Simulation summary

When the gallium oxide GaO [P4_2/m] is calculated with r²SCAN+rVV10, the calculated bandgap is 2.83 eV.

We ran DFT-r2SCAN on the neodymium ruthenium oxide NdRu2O5 [Pbam] (remark: 4f levels left out) and found that its calculated bandgap is 0.00 eV.

We ran DFT-r2SCAN on the palladium scandium oxide PdSc2O4 [I4/mmm] and found that its calculated bandgap is 0.11 eV.

We ran r²SCAN+U on the indium chromium oxide In2CrO3 [P6_3/mcm] and found that its calculated bandgap is 0.00 eV.

We ran DFT-HSE06 on B5C2 [Pnma] and found that its calculated bandgap is 3.58 eV.

We ran DFT-r2SCAN on the thulium telluride TmTe [P6_3/mmc] (remark: 4f levels left out) and found that its calculated bandgap is 0.00 eV. In the lab, TmTe (Fm-3m) shows a band gap of 0.35 eV.

We ran r²SCAN+rVV10 on Ag2BiGeO5 [Pbca] and found that its calculated bandgap is 0.43 eV.

We ran DFT-HSE06 on the cesium indium oxide CsInO2 [R-3m] and found that its calculated bandgap is 3.61 eV.

When Ti4IrN3 [P63/mmc] is calculated with DFT-r2SCAN, the calculated bandgap is 0.00 eV.

When CaLa2IrO6 [P21/m] is calculated with r²SCAN+rVV10 (remark: without spin-orbit coupling), the calculated bandgap is 0.00 eV.

We ran r²SCAN+rVV10 on the niobium chromium phosphide NbCrP3 [P4/nmm] and found that its calculated bandgap is 0.00 eV.

We ran r²SCAN+rVV10 on MgAgGa3Sb4 [P-43m] and found that its calculated bandgap is 0.00 eV.

We ran r²SCAN+rVV10 on the gold scandium sulfide AuScS2 [R-3m] and found that its calculated bandgap is 1.29 eV.

We ran DFT-r2SCAN on BaZrSe3 [Pnma] and found that its calculated bandgap is 1.03 eV.

When the gold ruthenium oxide Au2RuO6 [P-1] is calculated with r²SCAN+U, the calculated bandgap is 0.00 eV.

When SrS3O9 [C2] is calculated with DFT-HSE06, the calculated bandgap is 4.27 eV.

We ran DFT-r2SCAN on Heusler ScCo2Ga (no spin) and found that its calculated bandgap is 0.00 eV.

We ran r²SCAN+rVV10 on the copper manganese tungsten telluride Cu2Mn2WTe6 [P-42_1m] and found that its calculated bandgap is 0.90 eV.

When MoSbO5 [P-1] is calculated with HSE06+D3, the calculated bandgap is 2.09 eV.

When the nickel gallium zirconium nitride NiGa2ZrN4 [P31m] is calculated with DFT-r2SCAN, the calculated bandgap is 0.00 eV.

We ran DFT-HSE06 on ScOsO4 [P-421m] and found that its calculated bandgap is 1.58 eV.

When intermetallic Cs5NiPt3 [P-62m] is calculated with DFT-r2SCAN, the calculated bandgap is 0.40 eV.

When the vanadium chromium arsenide VCr2As3 [P6_3/mcm] is calculated with DFT-r2SCAN, the calculated bandgap is 0.00 eV.

When Ag7Mg7Fe3AlO3F27 [P3] is calculated with DFT-HSE06, the calculated bandgap is 2.84 eV.